compound & space group & system & theory & remark & result & observed \\
\hline
WMoSTe3 & No. 156 & Br_S defect (next to 3 Mo), 1 in 6 & rVV10 & - & calculated gap between filled and empty levels 0.000 eV & - \\
Zr3TaSe8 & No. 166 & sheet, 2 layers & mBEEF & - & work function 5.30 eV & - \\
MnRh2Ga & Fm-3m & (110) surface, 10.6 Å film & HSE06 & - & net magnetic moment 1.24 μB/atom & - \\
Fr5BrClI3 & Cm & - & r2SCAN & - & energy of mixing from Fr5Br2I3 and Fr5Cl2I3 in the C2/m structure 0.300 meV/atom & - \\
RbIrPoO6(11-20) & No. 149 & 5.5 Å film & r2SCAN & - & largest spin moment on one atom 0.301 μB & - \\
Zr5TaRu8AlGa & P2/m & - & MGGAC & - & calculated band gap 0.00 eV & - \\
In2Sn5(100) & No. 71 & 6.7 Å film & HSE06 & doubtful & density of states within about 0.2 eV of the Fermi level 0.375 states/eV per atom & - \\
BaOsFeO6 & No. 149 & neutral V_O defect, 27-atom cell & r2SCAN & doubtful: the cells may be in different spin or electronic states, so their differences needn't come from the stated change & density of states within about 0.4 eV of the Fermi level 0.270 states/eV per atom; spin polarisation near the Fermi level -25.08 %; net spin moment of the cell 12 μB & - \\
SrTiP2O8 & No. 15 & Cl_O defect (site 4 of 4), 6.25% Cl & LDA & doubtful & net spin moment of the cell 0.343 μB; largest spin moment on one atom 0.303 μB & - \\
La2RuNi3Si4 & No. 115 & - & HISS & - & elastic constant C33 177.1 GPa; elastic constant C44 109.0 GPa; Poisson's ratio (Hill average) 0.236 & - \\
La2AuGe(110) & No. 225 & 10.5 Å film & r2SCAN & - & surface energy 0.76 J/m2 & - \\
CdSnO3 & No. 161 & - & HSE06 & - & calculated widest gap near the Fermi level 2.499 eV; calculated gap between filled and empty levels 2.499 eV & CdSnO3 (Pnma): band gap = 3.0 eV (powder) \\